Crystal  Space group  System  Theory  Remark  Result  experiment
Li2AgCl3  Immm  -  r2SCAN+SOC  -  V/N 19.1 Å^3/atom  -
NbInPb  Cmcm  -  r²SCAN  -  DOS within ~0.2 eV of EF 0.338 states/eV per atom  -
Te2Se  R3m  -  HSE06+D3(BJ)  -  calculated band gap Eg 0.76 eV  -
Li5InO4  P2/m  -  SevenNet-l3i5 (machine-learned potential)  -  E_form -1.79 eV atom⁻¹  -
wurtzite ZnTe  P63mc  -  GGA-PBEsol  -  V/N 27.9 Å^3/atom  volume 27.59 Å³/atom (diffraction)
Rh4Fe  I4/m  -  r²SCAN  not the ground state  lowest Γ-point phonon frequency excluding acoustic modes (imaginary reported as negative) 157.0 1/cm  -
SrYCuSe3  Cmcm  on the lattice of BaYCuSe3  HSE  -  average nearest-neighbour interatomic distance 2.674 Å; mean bond length between the Sr site and its 6 nearest neighbours 3.240 Å  -
MgAg2SnSe4  I-42m  +1% biaxial strain in the (100) plane, other dimensions held  rMS-RPBEl  -  energy difference ΔE with respect to the unstrained lattice 1.444 meV/atom; mean biaxial stress (tension positive) 0.871 GPa  -
LaGeTaO6  P-31c  -  r²SCAN  -  density 6.806 g/cm³; average nearest-neighbour interatomic distance 1.973 Å; lattice constant a 5.152 Å; unit-cell edge length c 10.37 Å; mean bond length between the Ge site and its 6 nearest neighbours 1.901 Å  -
GeGaAsS  P3m1  -  rev-vdW-DF2  -  V/N 23.2 Å^3/atom  -
HfS2  Pca21  -  HSE  doubtful: it includes the strain energy of another functional's geometry  E_form -1.59 eV atom⁻¹  -
Sc2CdSi2  P4/mbm  -  DFT-LDA  -  V/N 17.5 Å^3/atom  -